Hf1 Mo1 O5 (C2/m, No. 12) | PBEsol (remark: without LO-TO splitting) | highest optical phonon frequency at Γ: 950 cm^-1
HfPtS4 (P2/m), +0.75% biaxial strain in the (100) plane | PBE+D3(BJ) | V/N: 20.0 A^3/atom
B3 N5 Sb2 (R3m, No. 160), pressurized to 5 GPa | PBEsol | lattice parameter a: 2.816 angstrom | c: 40.16 angstrom | density: 6.248 g/cm^3 | ⟨dNN⟩: 1.717 angstrom | min. Sb–1NN distance: 2.100 angstrom | longest Sb bond length in the first coordination shell: 2.295 angstrom
Ga1 In2 P1 Sb2 (Imm2, No. 44) | LDA | compression modulus: 55 GPa
alpha-CsSnI3 | r2SCAN | lattice parameter a: 6.243 angstrom | density: 4.316 g/cm^3 | ⟨dNN⟩: 3.380 angstrom | min. Cs–1NN distance: 4.414 angstrom | longest Cs bond length in the first coordination shell: 4.414 angstrom; vs measured: a = 6.219 Å (α, cubic perovskite, high-temperature phase, stable above 426 K)
Ag1 Au1 (P-6m2, No. 187) | PET-OMAD-S (machine-learned potential) | V/N: 16.8 A^3/atom
Si4 Ta1 Ti1 (Amm2, No. 38) | PBE | near-Fermi-level density of states (DOS, window half-width ≈ 0.2 eV): 0.432 states/eV per atom
Br2 Cr2 O5 Sr3 (I4/mmm, No. 139) | PBEsol | near-Fermi-level density of states (DOS, window half-width ≈ 0.4 eV): 0.278 states/eV per atom | spin polarization near EF: 99.52 % | highest spin moment of any atom: 2.705 μ_B
Co2 Ir1 Ti1 (P4/mmm, No. 123) | MACE-MPA-0 (machine-learned potential) (remark: without LO-TO splitting) | highest optical phonon frequency at Γ: 248 cm^-1
MgAg2Cd (Fm-3m) | PBEsol | near-Fermi-level density of states (DOS, window half-width ≈ 0.2 eV): 0.261 states/eV per atom | average Fermi velocity: 13.77 10⁵ m/s | GH: 24.66 GPa | aggregate Young's modulus Y (VRH): 67.50 GPa | C11: 92.98 GPa | C12: 81.92 GPa
Cd2 S7 Se1 Zn6 (P3m1, No. 156), +1.6% biaxial (0001) strain at constant perpendicular cell length | PET-OMAD-S (machine-learned potential) | total energy per atom referenced to zero strain: 5.133 meV per atom | mean in-plane normal stress in the tension-positive convention: 2.366 GPa
C1 Ge1 Si2 (Pmn21, No. 31), under +2.4% shear between [001] and [010] | PBE+D3(BJ) | near-Fermi-level density of states (DOS, window half-width ≈ 0.2 eV): 0.130 states/eV per atom
Fe6 Ni1 Pt1 (P4/mmm, No. 123), -1.5% uniaxial strain parallel to [100] | SevenNet-0 (machine-learned potential) | total energy per atom referenced to zero strain: 0.817 meV per atom | uniaxial normal stress (compression negative): -0.653 GPa
C3 Nb1 Si2 (I-4m2, No. 119), -1% uniaxial strain parallel to [001] | r2SCAN | calculated electronic band gap: 0.00 eV
Eu1 Li2 O7 Ta2 (I4/mmm, No. 139) | PBE+U | lattice parameter a: 3.979 angstrom | c: 18.49 angstrom
Co3 Pd3 Pt2 (P4mm, No. 99) | EAM (force field) | V/N: 13.3 A^3/atom
Sn2Pt2S7Se (P3m1) | LDA (remark: doubtful: it includes the strain energy of another functional's geometry) | formation energy: -0.49 eV/atom
Si5 Sn7 (Cm, No. 8) | AM05 | calculated electronic band gap: 0.00 eV
awaruite (Ni3Fe) | PBE | net magnetic moment μ: 1.21 μB per atom; vs measured: saturation moment per atom = 1.183 μB (magnetic induction)
Rb2CdF2Cl2 (P4/mmm) | r2SCAN+D3(BJ) | formation energy: -2.36 eV/atom
Al3 As1 Ga1 P3 (R3m, No. 160), -1.2% uniaxial strain parallel to [0001] | MACE-MPA-0 (machine-learned potential) | V/N: 21.2 A^3/atom
Pt8GeSi7 (Pm), +1.5% biaxial strain in the (100) plane | PBEsol | V/N: 15.3 A^3/atom
Ba1 F6 Si1 (P2/m, No. 10) | PET-MAD-S 1.6 (machine-learned potential) | V/N: 13.7 A^3/atom; vs measured: Ba1 F6 Si1 (R-3m): volume = 13.08 Å³/atom (diffraction)
Cd1 O2 Sn1 (P4mm, No. 99) | LDA | calculated electronic band gap: 0.56 eV
ordered Sn0.5Ge0.5 (P63mc, No. 186) | PET-OMAD-S (machine-learned potential) | V/N: 28.5 A^3/atom
Ge1 Se8 Si1 Sn2, 2D sheet, biaxial in-plane strain ε = +1.2% | PET-OMat-S (machine-learned potential) | total energy per atom referenced to zero strain: 2.844 meV per atom | average in-plane stress σ2D (+ tensile, − compressive): 0.916 N/m
half-Heusler LuNiSb (F-43m) | PBEsol | V/N: 19.6 A^3/atom; vs measured: volume = 20.04 Å³/atom (diffraction)
Hf2 S3 Se3 Ti1, 2D sheet, at the lattice parameters of Hf2ZrS3Se3 | PBEsol | E_vac − E_VBM: 5.88 eV
Ag2 Al1 Co1 (P3m1, No. 156), (0001)-layered antiferromagnetic order | PBEsol | calculated electronic band gap: 0.00 eV
Al3 S1 Se2 (Cm, No. 8) | PBE+D3(BJ) | V/N: 23.5 A^3/atom
Ge6 Si5 Sn1 (Pmm2, No. 25) | PET-OMat-S (machine-learned potential) (remark: without LO-TO splitting) | highest optical phonon frequency at Γ: 393 cm^-1
O3 W1 (P4/nmm, No. 129), -0.75% biaxial strain parallel to (001) | PBEsol | calculated electronic band gap: 0.54 eV; vs measured: unstrained O3 W1 (phase not stated): band gap = 2.6 eV (direct)